InGa4P2As3 in R3m by GFN1-xTB (tight binding) => V/N 23.6 Å^3/atom
L12 Pt3Al, -0.8% biaxial strain in the (110) plane by MEAM (force field) => V/N 14.4 Å^3/atom
In2GaTe2Se in P-3m1, +3% biaxial strain in the (11-20) plane by HSEsol => V/N 26.6 Å^3/atom
PtN2 in Pa-3, +0.75% uniaxial strain along [001] by MACE-MPA-0 (machine-learned potential) => V/N 9.8 Å^3/atom
HfMoCo4 in F-43m by MS-PBEl => V/N 12.3 Å^3/atom
Zr6PtZn in Pm-3 by HSE06 => V/N 20.4 Å^3/atom
AgGa2Ge in P4/mmm by PBEsol => V/N 17.6 Å^3/atom
BaGeTeO6 in P-6c2 by r2SCAN+D3(BJ)-ATM => V/N 14.5 Å^3/atom
ScZnAlO4 in R3m, -1.2% uniaxial strain along [0001] by MACE-MPA-0 (machine-learned potential) => V/N 11.1 Å^3/atom
MgCd3S3Se in P3m1, at 4 GPa by PET-MAD-S 1.6 (machine-learned potential) => V/N 24.0 Å^3/atom
ZrTaW2Ge2 in P4mm by r2SCAN-L => V/N 17.1 Å^3/atom
LaAl2Si2 in P-3m1 by HSE06 => V/N 21.6 Å^3/atom
HfSiO4 in I41/amd by MACE-MPA-0+D3(BJ) (machine-learned potential) => V/N 10.8 Å^3/atom; vs experimental value: volume = 10.73 Å³/atom (diffraction)
MgCdCuInSe4 in Cm by PBEsol => V/N 25.6 Å^3/atom
antiperovskite Mg3NBi, at 5 GPa by GAM => V/N 16.9 Å^3/atom
Ba2Zn4Al2SiGe in Amm2, -1.5% uniaxial strain along [001] by r2SCAN+SOC => V/N 21.6 Å^3/atom